First-principles data

Na8CrAs4 (Fd-3m) by GGA-PBE -> ΔE_f -0.39 eV/atom
ordered Mg0.5Zn0.5O (P-6m2) by GGA-PBE -> hole effective mass (harmonic mean over directions) 1.034 m0
WMo6CrN8 (Pm) by GGA-PBE (remark: doubtful: it includes the strain energy of another functional's geometry) -> ΔE_f -0.36 eV/atom
Ta (Fm-3m) by GGA-PBE -> average volume per atom 18.9 Å³/atom; vs experimental value: Ta (P-421m): volume 18.44 Å³/atom (295 K, diffraction)
TiTaC2 (R-3m) by GGA-PBEsol -> average volume per atom 10.5 Å³/atom
EuHfO2S (P4/mmm) by MACE-MPA-0 (machine-learned potential) -> B_0 100 GPa
GeSi4C4Sn (Imm2) by GGA-PBE -> average volume per atom 13.1 Å³/atom
ordered Ta0.6Nb0.4Ru (P4/mmm), (110)-plane biaxial strain: -3%, cell clamped out of plane by LDA -> D(E) averaged from about 0.2 eV below to about 0.2 eV above E_F 0.994 states/eV per atom
Ni9Al2Ge (P-3m1) by GGA-PBEsol -> ΔE_f -0.41 eV/atom
ScInO3 (R32), +3% biaxial strain in the (0001) plane, other dimensions held by GGA-PBE (remark: doubtful) -> hole effective mass (harmonic mean over directions) 1.629 m0
RuVO4 (Cmmm), (001) biaxial strain, ε = -0.5% by TPSS -> D(E) averaged from about 0.2 eV below to about 0.2 eV above E_F 0.560 states/eV per atom
PbSrTi2O6 (P4/mmm), P = 10 GPa by WC -> calculated energy gap 1.46 eV; vs experimental value: Pb0.5Sr0.5TiO3 (alloy): optical gap 3.55 eV (film)
rhombohedral LaAlO3 (R-3c) by GGA-PBE (remark: doubtful: it includes the strain energy of another functional's geometry) -> ΔE_f -3.26 eV/atom; vs experimental value: formation enthalpy -3588 kJ/mol for La2Al2O6, or -3.7185 eV/atom (298 K)
LiPdCd2 (Fm-3m), at 5 GPa by PET-MAD-S 1.6 (machine-learned potential) -> average volume per atom 16.1 Å³/atom
MgCu2-type LuAl2, in the unit cell of ScAl2 by SCAN -> D(E) averaged from about 0.2 eV below to about 0.2 eV above E_F 0.572 states/eV per atom
Sc2YAl3O9 (Cmmm) by GGA-PBE -> average volume per atom 9.9 Å³/atom
TaVN2 (Imm2), uniaxial strain ∥ [010]: -3% by PET-OMAD-S (machine-learned potential) -> E_strain 19.16 meV atom⁻¹, uniaxial stress σ (positive in tension) -21.93 GPa
NaAg3Li4S4 (P-43m), (001) biaxial strain, ε = +1% by GGA-PBE -> average volume per atom 18.7 Å³/atom
WNb (P21/m) by GGA-PBEsol -> crystal density 13.98 g cm⁻³, average nearest-neighbor distance ⟨d_NN⟩ 2.752 Å, unit-cell edge length a 2.776 Å, cell parameter along the b axis 4.514 Å, unit-cell parameter c 5.325 Å, interaxial angle β in the conventional cell 99.91 degrees
A15 Mo3Ga by revPBE -> D(E) averaged from about 0.2 eV below to about 0.2 eV above E_F 0.450 states/eV per atom
Sc3LaO6 (R3), on the lattice of Sc3InO6 by GGA-PBEsol -> calculated energy gap 4.28 eV
SnSi5 (I-4m2) by GFN1-xTB (tight binding) -> C44 42.36 GPa, ν_H 0.303, empirically estimated Vickers hardness 5.572 GPa, longitudinal acoustic velocity (polycrystalline average) 6.521 km/s, polycrystalline transverse sound velocity 3.469 km/s, θ_D^el 403.5 K
WC-type TaN, (0001) biaxial strain, ε = +1.5% by SevenNet-0 (machine-learned potential) -> E_strain 8.542 meV atom⁻¹, average of the two in-plane principal stresses (tension taken as positive) 8.186 GPa
TiGeSiO6 (P2), uniaxial strain ∥ [001]: -3.6% by GGA-PBEsol (remark: doubtful) -> electron band mass 3.10 m0